formula, symmetry, system, functional, remark, result, experiment
aluminium tantalate (AlTaO4), No. 13, "(001) surface, film thickness 4.9 Å", DFT (PBEsol), -, VBM depth below vacuum 6.81 eV, -
2H-tungsten telluride, -, -, HSE06@PBE, "doubtful: the step to a band edge, which was taken from another method's bands, may not hold here", calculated electronic band gap 1.21 eV, "WTe2 (1T' monolayer, Pmn21): band gap 0.06 eV (monolayer, film, doped, ARPES)"
ScGe2SbS5, P3m1, "sheet, 2 layers", rev-vdW-DF2, doubtful, vacuum work function 6.60 eV, -
Sn3ZnO4, No. 25, -, PBE+D3(BJ), -, formation energy from the elements -1.26 eV/atom, -
thallium gallium diselenide (TlGaSe2), No. 140, -, HSE06@PBE, -, calculated minimum direct energy gap 0.625 eV, -
Al4PSbAs2, Cm, -, GFN1-xTB (tight binding), -, largest normal-mode wavenumber at the simulation cell's Brillouin-zone center 416.0 cm⁻¹, -
SZO (SrZrO3), No. 62, "(100) surface, film thickness 11.6 Å", DFT (PBEsol), -, VBM depth below vacuum 5.92 eV, -
dihafnium silicide (Hf2Si), No. 140, -, MACE-MPA-0 (machine-learned potential), -, volume 18.7 Å³/atom, -
AuSn2Sb2(001) slab, No. 15, film thickness 13.0 Å, DFT (r2SCAN), -, vacuum work function 4.20 eV, -
potassium metal (K), No. 229, "(111) surface, film thickness 21.2 Å", DFT (r2SCAN), -, vacuum work function 2.15 eV, K (Im-3m): work function 2.22 eV (average over surfaces)
CuAsS, -, "(001)-oriented slab, ca. 11 Å thick, outermost arsenic exchanged for lithium", DFT (r2SCAN), -, VBM depth below vacuum 4.47 eV, -
Mg4ZnO5(100) slab, No. 12, film thickness 17.2 Å, PBE+rVV10L+U, doubtful: it includes the strain energy of another functional's geometry, specific surface energy 3.26 J m-2, -
LaGa2, -, "(11-20)-oriented slab, ca. 8 Å thick, outermost gallium exchanged for germanium", DFT (PBE), -, vacuum work function 3.69 eV, -
2H-tantalum(IV) sulfide, No. 194, "nanosheet, 4L", r2SCAN+D3(BJ), -, energy of cleavage 0.47 J m-2, -
GeSiO4(001) slab, No. 14, film thickness 7.0 Å, LAK, doubtful: it includes the strain energy of another functional's geometry, specific surface energy 1.79 J m-2, -
TiCu2Al(110) slab, No. 99, film thickness 10.3 Å, PW91, -, vacuum work function 4.26 eV, -